## La2FeAlO6 [P4/mmm], under 10 GPa pressure
PBEsol results
remark: doubtful
largest spin moment on one atom: 2.062 μB

## Fe2MoO4 [Imma]
r2SCAN results
largest spin moment on one atom: 3.840 μB

## ilmenite-type SnMnO3 [R-3]
SCAN results
remark: not the ground state
largest spin moment on one atom: 4.526 μB

## MnFeP8 [Cc]
PBE results
largest spin moment on one atom: 0.820 μB

## EuNi4Ge2 [P42/mnm]
PBE+U results
largest spin moment on one atom: 6.670 μB

## NaFeRhF6 [P42nm]
PBE+U results
largest spin moment on one atom: 3.790 μB

## MnTiCl6, two-dimensional crystal
PBEsol results
largest spin moment on one atom: 4.185 μB

## Ta4Mn9Co3 [P-6m2]
PBE results
largest spin moment on one atom: 2.100 μB

## Mn2SnS4 [Cmmm], (001) biaxial strain, ε = -1.2%
PBEsol results
largest spin moment on one atom: 4.035 μB
energy relative to the unstrained cell: 2.108 meV/atom
mean in-plane stress, positive in tension: -1.364 GPa

## AgCrS2 [R3m]
PBE0 results
largest spin moment on one atom: 3.104 μB
expt.: ordered moment = 2.66 μB (for Cr, at 1.5 K, by neutron diffraction, on a powder)

## Co2RhNiP2 [P-62m], under 10 GPa pressure
vdW-DF-cx results
largest spin moment on one atom: 0.000 μB

## EuTiO3 [Pm-3m]
PBE results
largest spin moment on one atom: 6.496 μB

## Bi2FeAlO6 [C2/m], under 8 GPa pressure
PBE results
remark: doubtful
largest spin moment on one atom: 1.578 μB

## EuAuHg2In3 [Pmmn]
PBE+U results
largest spin moment on one atom: 6.760 μB

## CoNi2WO6 [R3], at 4 GPa
PBE results
largest spin moment on one atom: 2.371 μB

## CoC2N2S2, two-dimensional crystal, biaxially strained in plane by +1%
rSCAN results
largest spin moment on one atom: 0.834 μB

## CoZnO2 [Cm], (001) biaxial strain, ε = -2.25%
PBE+U results
largest spin moment on one atom: 2.516 μB

## β-MnAu, (111) biaxial strain, ε = +3%
AM05 results
remark: doubtful: differences from other cells or methods may come from unequal k-meshes, smearings or other settings
largest spin moment on one atom: 3.959 μB
expt.: unstrained MnAu (body-centred tetragonal, c/a < 1, P4/mmm): ordered moment = 4.2 μB (for Mn)

## Mn3Ge5As6 [I-4]
PBE results
largest spin moment on one atom: 3.170 μB

## NiPS4 [C2/m]
HSE06 results
largest spin moment on one atom: 1.192 μB

## Cu2SeSO8 [Amm2], (001) biaxial strain, ε = -1%
PBEsol results
largest spin moment on one atom: 0.643 μB
energy relative to the unstrained cell: 1.290 meV/atom
mean in-plane stress, positive in tension: -1.466 GPa

## CdNi7O8 [Amm2]
r2SCAN results
largest spin moment on one atom: 1.680 μB

## Rb2CuCl4 [Cmce]
vdW-DF-cx results
largest spin moment on one atom: 0.453 μB

## Ca3MnO4 [C2/m], (010) biaxial strain, ε = +0.5%
PBEsol results
largest spin moment on one atom: 4.316 μB
energy relative to the unstrained cell: 0.409 meV/atom
mean in-plane stress, positive in tension: 1.167 GPa